ThCr2Si2-type Zn2BaAs2, share: 30; HSE06 with 30% exact exchange; HSE06 bandgap (30% HF exchange): 0.41 eV; vs observed: band gap = 0.23 eV (tetragonal ThCr2Si2-type (beta), ceramic, four-probe dc conductivity)
Pt3IrMn4 (I4/mmm, tetragonal); DFT (PBE); enthalpy of formation: -0.4 eV/atom
CeCs2At6 (I4/m, tetragonal); HSE06 hybrid DFT; theoretical direct gap E_g^dir: 1.55 eV
Li3NaRbBr5 (P2_1, monoclinic); DFT (PBE); theoretical density: 2.79 g/cc; energy relative to the most stable decomposition products: 27 meV/atom; E_coh: 2.95 eV/atom